Calculated properties

Within PBE0@PBE, SnSi2 in Imm2 is found to have a calculated band gap of 1.41 eV. When Mo0.5Ru0.5 (alloy) is measured, the band gap is 0 eV (a metal, no gap). hexagonal MoRu in P-6m2, no. 187 was studied in DFT (PBE), where its calculated band gap equals 0.00 eV. Within revPBE, rhombohedral ordered AlP<sub>0.5</sub>As<sub>0.5</sub> in R3m, no. 160 (under biaxial strain of -1% in the (0001) plane) is found to have a calculated band gap of 1.34 eV. Experimentally, unstrained SrScCuS3 (Cmcm) has a band gap of 2.24 eV (powder, diffuse reflectance). Within DFT (LDA), orthorhombic SrScCuS<sub>3</sub> in Cmcm, no. 63 (constrained to the SrLuCuS<sub>3</sub> lattice) is found to have a calculated band gap of 0.91 eV.